Benchmark for orthorhombic ZnSb (Pbca)

Volume
- calculated, DFT-LDA: 23.14 Å³/atom
- calculated, vdW-DF2: 29.84 Å³/atom
- calculated, MACE-MPA-0+D3(BJ) (machine-learned potential): 24.3 Å³/atom
- calculated, BLYP: 27.48 Å³/atom
- calculated, PBE0: 24.62 Å³/atom
- calculated, DFT (PBE): 25.22 Å³/atom
- calculated, MS2: 23.69 Å³/atom
- calculated, PET-OMAD-S (machine-learned potential): 23.72 Å³/atom
- calculated, DFT (PBEsol): 23.8 Å³/atom
- calculated, r2SCAN-L: 24.02 Å³/atom
- calculated, r2SCANh: 24.38 Å³/atom
- calculated, HSEsol: 23.79 Å³/atom
- calculated, HSE06 hybrid DFT: 24.69 Å³/atom
- calculated, rev-vdW-DF2: 24.79 Å³/atom
- lab: 24.41 Å³/atom (diffraction)

Highest zone-center phonon (calculated without LO-TO splitting)
- calculated, DFT (PBEsol): 201.9 cm⁻¹
- calculated, MACE-MPA-0+D3(BJ) (machine-learned potential): 200.1 cm⁻¹
- calculated, r2SCAN meta-GGA: 196 cm⁻¹
- lab: 195 cm⁻¹ (orthorhombic, single crystal, infrared reflectivity)

Mean speed of sound
- calculated, r2SCAN meta-GGA: 2.61 km/s
- lab: 2.462 km/s (polycrystal, 295 K, Debye average of ultrasonic speeds)